DFT results

When Pd<sub>2</sub>RhSc<sub>6</sub> in Immm, orthorhombic is calculated with r2SCAN meta-GGA, the cell volume per atom is 20.1 Å³ per atom.
We ran r2SCAN+U on F<sub>7</sub>Fe<sub>4</sub>O in Cm, monoclinic and found that its cell volume per atom is 12.0 Å³ per atom.
When ordered Zr<sub>0.5</sub>Ti<sub>0.5</sub>Pd<sub>2</sub> in Cmcm, orthorhombic is calculated with r2SCAN meta-GGA, the cell volume per atom is 16.0 Å³ per atom.
When C<sub>5</sub>H<sub>3</sub>NO<sub>3</sub>S in Pna2<sub>1</sub>, orthorhombic is calculated with r2SCAN+rVV10, the cell volume per atom is 11.3 Å³ per atom. Measurements on it find a volume of 11.80 Å³/atom (100 K, diffraction).
When ErGeNi in Pnma, orthorhombic is calculated with r2SCAN meta-GGA, the cell volume per atom is 17.1 Å³ per atom.
We ran r2SCAN+rVV10 on C<sub>11</sub>H<sub>15</sub>N<sub>3</sub>O<sub>5</sub> in P-1, triclinic and found that its cell volume per atom is 8.7 Å³ per atom.
When Br<sub>8</sub>CaCs<sub>3</sub>K<sub>3</sub> in R-3m, rhombohedral is calculated with r2SCAN+rVV10, the cell volume per atom is 41.9 Å³ per atom.
When Pt12Ga3Si in P4/mmm is calculated with r2SCAN meta-GGA, the cell volume per atom is 14.8 Å³ per atom.
We ran r2SCAN+rVV10 on C14H15NO2S in P-1 and found that its cell volume per atom is 9.2 Å³ per atom.
We ran r2SCAN+rVV10 on AuCsPRb in P2<sub>1</sub>/m, monoclinic and found that its cell volume per atom is 32.1 Å³ per atom.
When Al<sub>3</sub>CoNiPtZr<sub>3</sub> in P-6, hexagonal is calculated with r2SCAN meta-GGA, the cell volume per atom is 16.4 Å³ per atom.
We ran r2SCAN meta-GGA on AgCs<sub>2</sub>H<sub>6</sub>Ir in P-3m1, trigonal and found that its cell volume per atom is 18.1 Å³ per atom.